Calculated properties

[PBE] tetragonal PbCdF₄ (space group P4/mmm, No. 123), ε_[110] = +1.5%, uniaxial: hole mass (harmonic mean over directions) = 2.401 m_e, energy relative to the unstrained cell = 0.858 meV/atom, uniaxial stress, positive in tension = 1.395 GPa
[PET-MAD-S 1.6 (machine-learned potential)] alpha-silicon nitride, ε_[112̄0] = +2.4%, uniaxial: volume = 10.6 Å³/atom; vs observed: unstrained Si3N4 (P31c): volume = 10.49 Å³/atom (diffraction)
[r2SCAN] tetragonal Pb₃ZrNb₂O₉ (space group P4/mmm, No. 123), -2% biaxial strain parallel to (001): lattice constant a = 4.008 Å, lattice constant c = 12.47 Å, density = 8.643 g/cm³, mean distance to the nearest neighbour = 2.180 Å, shortest distance from Zr to its first shell of neighbours = 2.004 Å, longest distance from Zr to its first shell of neighbours = 2.137 Å
[revPBE] cubic CuRh₂O₄ (space group Fd3̄m, No. 227), +0.5% biaxial strain parallel to (001): net moment = 0.00 μB/atom